Simulation summary

compound & space group & case & experimental value & method & remark & result \\
\hline
C12H8N2Te4 & P-1 & - & - & MS0 & - & density of states within about 0.4 eV of the Fermi energy 0.080 states/eV per atom \\
VRh & No. 123 & - & - & LDA & - & density of states within about 0.2 eV of the Fermi energy 1.063 states/eV per atom; average Fermi velocity 4.555 10⁵ m/s \\
InNbS$_{3}$ & No. 11 & - & - & PBEsol+DMFT & - & largest local d moment surviving at long times in the paramagnet 0.000 Bohr magnetons; largest unscreened (instantaneous) d-shell local moment 1.653 Bohr magnetons; quasiparticle mass renormalization 1.048 \\
HfTi$_{2}$Cr$_{2}$N$_{5}$ & No. 160 & (10-10) plane strained biaxially by -2.4% & - & r2SCAN & - & mean atomic volume 9.4 Å^3/atom \\
Zr$_{2}$WC$_{2}$ & No. 127 & - & - & PET-MAD-S 1.6 (machine-learned potential) & - & elastic stiffness constant C$_{44}$ 97.49 GPa; isotropic Poisson ratio (VRH) 0.249; longitudinal sound velocity v$_{l}$ (polycrystalline) 6.108 km/s; v$_{t}$ (polycrystal) 3.533 km/s; elastic Debye temperature θ$_{D}$ 495.9 K \\
Li$_{3}$VSSe$_{3}$ & No. 160 & - & - & r2SCAN & - & mean atomic volume 28.7 Å^3/atom \\
NbSn$_{3}$S$_{5}$Se$_{3}$ & No. 8 & 2 GPa & - & r2SCAN & - & density of states within about 0.4 eV of the Fermi energy 0.294 states/eV per atom \\
CuAgC4N6 & Amm2 & - & - & rev-vdW-DF2 & - & calculated direct gap E$_{g}$,dir 2.412 eV \\
Sc$_{5}$Ga$_{3}$N$_{8}$ & No. 35 & - & - & mBEEF & doubtful: it includes the strain energy of another functional's geometry & ΔE relative to the P2/m configuration -0.581 meV/atom \\
C$_{4}$H$_{6}$N$_{2}$S$_{2}$Sn & No. 59 & 2 GPa & - & HSE06+D3 & - & distance from sulfur to the furthest atom in its first coordination sphere 1.592 angstrom; dilatation ΔV/V -12.00 % \\
calcite-type manganese carbonate & - & uniaxial strain ε = +2% along [0001] & unstrained MnCO3 (calcite, R-3c): ordered moment = 5 μB (for Mn) & LDA+U & - & largest local spin magnetic moment μ$_{spin}$ 4.508 Bohr magnetons \\
TiZn$_{2}$Al$_{5}$ & No. 12 & (010) plane strained biaxially by +2% & - & HSEsol & - & calculated electronic band gap 0.00 eV \\
Cd$_{3}$SnSe$_{3}$Te & No. 38 & - & - & r2SCAN & - & density ρ 6.743 g/cc; mean nearest-neighbour distance 2.876 angstrom; a-axis length 4.171 angstrom; unit-cell parameter b 11.67 angstrom; cell parameter along the c axis 8.304 angstrom; mean bond length between the Cd site and its 6 nearest neighbours 2.918 angstrom \\
Ga$_{3}$AlAs$_{4}$ & No. 8 & - & - & PBEsol & - & m$_{h}$* (harmonic average over directions) 0.124 mₑ \\
AgCu2Cl4 & P-42m & at 1 GPa & - & PBEsol & - & mean atomic volume 21.8 Å^3/atom \\
MnRu$_{2}$PtNi$_{4}$ & No. 123 & - & - & PBEsol+DMFT & - & calculated electronic band gap 0.00 eV \\
Mg$_{2}$Cd$_{5}$S$_{5}$Se$_{2}$ & No. 160 & - & - & HSE06 & - & calculated direct gap E$_{g}$,dir 1.366 eV; m$_{h}$* (harmonic average over directions) 0.482 mₑ \\
Ag$_{2}$TiWO$_{6}$ & No. 146 & - & - & HSE06 & - & calculated direct gap E$_{g}$,dir 3.661 eV \\
Ta$_{4}$Ni & No. 87 & - & - & r2SCAN & - & mean atomic volume 16.7 Å^3/atom \\
LiBGeS4 & C2 & - & - & SCAN & - & calculated electronic band gap 1.62 eV \\
TiTaO$_{4}$ & No. 14 & - & - & N12 & doubtful: it includes the strain energy of another functional's geometry & formation enthalpy -2.80 eV per atom \\
FrCsNaSb & P-3m1 & - & - & LAK & - & conduction-band effective mass 0.16 mₑ \\
MgHg$_{3}$S$_{4}$ & No. 160 & - & - & PBEsol & - & mean atomic volume 24.7 Å^3/atom \\
Si5S6 & C2/m & -1.6% uniaxial strain along [100] & - & PBEsol & - & mean atomic volume 16.8 Å^3/atom \\
Pt$_{2}$S$_{2}$SeTe & No. 11 & - & - & r²SCAN+D3(BJ) & doubtful & a-axis length 5.350 angstrom \\
V$_{2}$RhCo & No. 123 & - & - & HSE06 & without LO-TO splitting & highest-frequency Γ mode without LO–TO splitting 313 cm⁻¹ \\
hexagonal tungsten carbide & - & uniaxial strain ε = +1.2% along [1-100] & unstrained WC (P-6m2): volume = 10.32 Å³/atom (diffraction) & LDA & - & mean atomic volume 10.2 Å^3/atom \\
Zr5In2Ge & I4/mmm & - & - & r2SCAN & - & density of states within about 0.2 eV of the Fermi energy 0.795 states/eV per atom \\
MgTi$_{2}$B$_{6}$ & No. 191 & - & - & PET-MAD-S 1.6 (machine-learned potential) & - & mean atomic volume 8.7 Å^3/atom \\
Mo$_{2}$Re$_{2}$S$_{5}$TeSe$_{2}$ & No. 6 & uniaxial strain ε = +1% along [100] & - & HSE06+D3(BJ) & - & mean atomic volume 17.9 Å^3/atom \\
HfMnSb & P4/nmm & - & - & r2SCAN & - & density of states within about 0.2 eV of the Fermi energy 0.454 states/eV per atom \\
TiVB$_{2}$ & No. 26 & - & - & BEEF-vdW & - & density of states within about 0.2 eV of the Fermi energy 0.447 states/eV per atom \\